Calculated properties

| Formula | Symmetry | System | expt. | Method | Remark | Result |
|---|---|---|---|---|---|---|
| BaPt4B4 | I4/m | - | - | rev-vdW-DF2 | - | DOS within ~0.4 eV of EF 0.233 states/eV per atom |
| Ti2TaZn(110) | P4/mmm | film 6.8 angstroms in thickness | - | AM05 | doubtful: it includes the strain energy of another functional's geometry | surface energy σ 2.31 J/m² |
| calcium iridate (CaIrO3) | Cmcm | - | a = 3.145, b = 9.864, c = 7.298 Å (295 K, synchrotron powder X-ray diffraction, on the paper's own axes) | PBEsol | - | a 3.173 Å; b-axis lattice constant 9.676 Å; lattice parameter c 7.248 Å; density 8.365 g/cm^3; ⟨dNN⟩ 2.061 Å; shortest interatomic distance d_min 1.961 Å |
| FeCoNi2(10-10) | P-3m1 | film 8.5 angstroms in thickness | - | PBEsol+DMFT | - | largest long-lived d-shell local moment in the paramagnetic state 2.459 μB; largest instantaneous d-shell moment m_inst 2.719 μB |